1. Rb₂CdF₂Cl₂ (space group I4/mmm), at 3 GPa: r2SCAN volume 22 Å³/atom
2. Al6PAs2Sb3 (space group P3m1), -1.5% biaxial strain in the (0001) plane: PBEsol volume 25 Å³/atom
3. SrZn₂In (space group F4̄3m): r2SCAN volume 23 Å³/atom
4. TiPt₂S₃Se₃ (space group P3m1): optB88-vdW volume 21 Å³/atom
5. Ba2ZrGeO6 (space group Fm-3m): mBEEF volume 13 Å³/atom
6. PdCu4In (space group Cmmm): r2SCAN volume 14 Å³/atom
7. MgTlBiCl₆ (space group P312), ε_biax = -1.2% in the (112̄0) plane: r2SCAN volume 31 Å³/atom
8. Heusler MgNi2In (space group Fm-3m): r2SCAN volume 14 Å³/atom
9. MgAl2O4 spinel (space group Fd-3m), -0.8% uniaxial strain along [110]: PBEsol volume 9 Å³/atom; vs experimental value: unstrained MgAl2O4 (Fd-3m): volume = 9.42 Å³/atom (diffraction)
10. SrZnCdF6 (space group P312), +2% biaxial strain in the (0001) plane: PBEsol volume 15 Å³/atom
11. ReMoS₃Te (space group P3m1): optPBE-vdW volume 20 Å³/atom
12. Pb₅C₄Ge (space group Cm): LDA volume 19 Å³/atom